DFT results

Within DFT (PBEsol), a neutral Cu-site vacancy (V_{Cu}) in auricupride (Cu3Au) (32-atom host supercell) is found to have a mean outward shift of the defect site's first shell of neighbours of -0.021 Å and a largest shift of a host atom of 0.062 Å.

A neutral Ga vacancy (site 2 of 2) in In3Ga2As5 (Cm) (30-atom cell, from the pure elements) was studied in vdW-DF-cx (remark: doubtful: it includes the strain energy of another functional's geometry), where its formation energy equals 3.11 eV.

Within DFT (PBE), the hcp Al(0001) surface (P6_3/mmc, #194) (t_film = 9.4 Å) (remark: doubtful) is found to have a density of states within about 0.2 eV of the Fermi level of 0.518 states/eV per atom.

Within DFT (LDA), the intermetallic Co3Al8(100) surface (C2/m, #12) (t_film = 4.0 Å) is found to have a work function of 4.40 eV.

A (010) slab of tantalum vanadium phosphide (TaVP2) (Imm2, #44) (t_film = 9.9 Å) was studied in optB86b-vdW, where its density of states within about 0.2 eV of the Fermi level equals 0.614 states/eV per atom.

Within SCAN, lithium aluminum oxide (LiAlO2) (P4_12_12, #92) is found to have a theoretical widest gap near the Fermi level of 5.216 eV and a theoretical gap between filled and empty levels of 5.216 eV.

Within SCAN, the (001) surface of rutile-type CaBr2 (P42/mnm) (4.4 Å film) is found to have an electron affinity of 2.32 eV.

A (11-20) slab of sodium molybdenum oxide (NaMoO2) (R-3m, #166) (t_film = 8.5 Å) was studied in DFT (r2SCAN) (remark: doubtful: it includes the strain energy of another functional's geometry), where its surface energy equals 1.21 J/m2.

the intermetallic NiCu(100) surface (C2/m, #12) (t_film = 6.2 Å) was studied in DFT (PBEsol), where its work function equals 4.63 eV.

the zinc blende CuCl(110) surface (F-43m, #216) (t_film = 9.4 Å) was studied in DFT (PBE), where its electron affinity equals 4.07 eV.

A Se-for-S substitution (Se_{S}) (site 2 of 4) in cadmium sulfide (CdS) (P6_3mc, #186) (on 1 of 24 sublattice sites) was studied in DFT (r2SCAN) (remark: doubtful: it includes the strain energy of another functional's geometry), where its substitution energy equals 0.16 eV.

Within DFT (LDA), a free-standing 2D crystal of ordered Hf0.6Zr0.4S1.8Se0.2 (Cm, #8) (1L) is found to have an electron affinity of 5.37 eV.

Within PBE+D3(BJ), Ti2S3Se (Cm) is found to have a lattice constant a of 11.84 Å, a lattice constant b of 3.338 Å, a lattice constant c of 5.784 Å, a density of 3.990 g/cm³, a mean distance to the nearest neighbour of 2.433 Å and a β of the conventional cell of 99.34 °.

A (100) slab of gallium aluminum antimonide (GaAl2Sb3) (Imm2, #44) (t_film = 8.7 Å) was studied in LAK, where its electron affinity equals 3.92 eV.

A (100) slab of tungsten molybdenum nitride (WMoN) (I-4m2, #119) (t_film = 8.5 Å) was studied in DFT (PBE), where its theoretical band gap equals 0.00 eV.

intermetallic Mn2Fe2Co (C2/m, #12) was studied in MEAM (force field), where its lowest optical phonon at the zone centre (negative if imaginary) equals 82.29 cm⁻¹.

the ordered In0.6Al0.4P0.4As0.6(010) surface (Cm, #8) (t_film = 8.3 Å) was studied in DFT (PBEsol), where its ionization energy equals 5.29 eV.

Ag2Al3 (P-3m1) was studied in DFT (r2SCAN), where its density of states within about 0.4 eV of the Fermi level equals 0.262 states/eV per atom.

In experiments on WNiSr2O6 (I4/m), the ordered moment is 1.9 μB (tetragonal B-site ordered double perovskite, for Ni, 1.5 K, neutron powder diffraction). Within DFT (r2SCAN), double perovskite WNiSr2O6 (I4/m, #87) is found to have a largest spin moment on one atom of 1.687 μB.

cobalt palladium nitride (CoPd3N) (P4/mmm, #123) was studied in DFT (PBE) (remark: doubtful: the cell and its end members may not have kept one structure), where its energy of mixing from Co4N and Pd4N in the Pm-3m structure equals -14.31 meV/atom.

Within DFT (PBEsol), aluminum gallium arsenide (Al2GaAs3) (Imm2, #44) is found to have a theoretical band gap of 1.34 eV.

Within rigid-ion Morse (force field), the orthorhombic perovskite SnSrO3(001) surface (Pnma, #62) (t_film = 11.6 Å) (remark: doubtful) is found to have a surface energy of 1.71 J/m2.

Within PBE+D3(BJ), a sheet of SO6I2 (C2/c) (1 layer) is found to have an electron affinity of 5.26 eV.

Within hybrid DFT (HSE06), La substituting for Ba in BaH2 (Pnma) (1 in 8) (remark: doubtful) is found to have a net spin moment of the cell of 1 μB.